With r2SCAN, we obtain for orthorhombic P₁₁Tl₃ (Pbcn, orthorhombic) a ΔHf of -0.02 eV/atom. With r2SCAN, we obtain for cubic GeIn₄Se₄ (Pa-3, cubic) a high-frequency relative permittivity of 8.93. Calculations on the (110) surface of SrPtSi (P213) with r2SCAN+rVV10 yield a γ_surf of 1.27 J/m^2. With the Boltzmann equation for a metal (on r2SCAN's electron-phonon coupling, with PBEsol's spin-orbit correction), we obtain for orthorhombic GeSc₄Te₃ (Cmmm, orthorhombic) a r2SCAN electron mean free path at 300 K, including any spin-orbit correction of 6.4 nm, a phonon-limited electrical resistivity at 300 K of 35.14 μΩ·cm, a line resistivity at 8 nm linewidth and 300 K (square cross-section, r2SCAN with any spin-orbit coupling correction) of 52.7 μΩ·cm, a τ_Drude (300 K, r2SCAN, SOC-corrected where applicable) of 13.6 fs, a ratio of worst-direction to best-direction resistivity in r2SCAN, after any SOC correction of 1.24 and a minimum over directions of the phonon-limited resistivity ρ at 300 K (r2SCAN, with SOC correction if any) of 31.11 μΩ·cm. Calculations on tetragonal ordered MgSe₀.₈S₀.₂ (I-4m2, tetragonal) with HSEsol yield an atomic volume of 25.1 Å^3/atom. Calculations on Ba2SrB18 (P4/mmm) with Boltzmann equation in r2SCAN yield an average phonon linewidth-to-frequency ratio at 300 K from the Boltzmann transport equation with r2SCAN of 0.40 %. Calculations on the (0001) surface of Pt3Au2 (R-3m) with r2SCAN yield a γ_surf of 0.93 J/m^2. With r2SCAN, we obtain for a (1 1 3) slab of tetragonal CNiY (P4₂/mmc, tetragonal) (no spin) a γ_surf of 2.05 J/m^2. Calculations on orthorhombic NiO₅Te₂ (Pnma, orthorhombic) with r2SCANh yield an atomic volume of 14.3 Å^3/atom. In experiments on it, the volume is 14.20 Å³/atom (diffraction). Calculations on a (21-30) slab of hexagonal Al₃IrSc₃Si₂ (P-62m, hexagonal) with r2SCAN yield a γ_surf of 1.63 J/m^2. Calculations on cubic Au₃Cd (Pm-3m, cubic) with Meep, on r2SCAN yield a polarization extinction ratio (PER) of the wire grid at 365 nm of 18.5 dB and a transmission of the wire grid at 365 nm of 63 %. Calculations on tetragonal Se₄SnZn₂ (I-4, tetragonal) with a fit to the RPA's screening (on r2SCAN's bands) yield an inverse screening length of 1.19 Å⁻¹. With linear response in r2SCAN, we obtain for hexagonal AlC₃Nb₄ (P6₃/mmc, hexagonal) an electron-phonon mass enhancement parameter λ of 0.38. Calculations on tetragonal ordered Mg₀.₅Cd₀.₅Se (P-4m2, tetragonal) with r2SCANh, of the electrons alone, at long wavelengths yield a birefringence of 0.012 and a n of 2.233. Calculations on Ti3Mn2Cd (P4/mmm) with r2SCAN yield an atomic volume of 15.0 Å^3/atom. Calculations on monoclinic C₄Ti₂V₃ (C2/m, monoclinic) with r2SCAN yield an a* − b* of -1.2. Calculations on monoclinic CrK₂O₃ (C2/c, monoclinic) with r2SCAN+U yield a shear modulus of elasticity of 28 GPa and a tensile modulus of 73 GPa. Calculations on orthorhombic CuGaSTe (I2₁2₁2₁, orthorhombic) with r2SCAN yield an atomic volume of 22.7 Å^3/atom. Calculations on rhombohedral BeN₄P₂ (R-3, rhombohedral) with DD-RSH-CAM yield a calculated smallest vertical gap relative to the band gap Eg, both from DD-RSH-CAM of 0.30 eV. Calculations on a (11-20) slab of rhombohedral ordered CaTe₀.₇₅S₀.₂₅ (R3m, rhombohedral) with r2SCAN+rVV10 yield a γ_surf of 0.34 J/m^2. With r2SCAN, from the optical spectrum, we obtain for monoclinic CuGa₃Hf₂ (Cm, monoclinic) an intraband plasma frequency of 3.70 eV. Calculations on a (0 1 0) slab of α-Bi₂O₃ (P2₁/c, monoclinic) with r2SCAN yield an IP of 5.25 eV. Calculations on orthorhombic SbSeSi (Pnna, orthorhombic) with HSE06, with r2SCAN's spin-orbit correction yield a calculated photodiode Eg of 2.03 eV. With anisotropic Eliashberg theory in r2SCAN, we obtain for tetragonal Al₂GaTi (I4/mmm, tetragonal) an anisotropic Eliashberg Tc (r2SCAN, with any spin-orbit correction) of 0.0 K.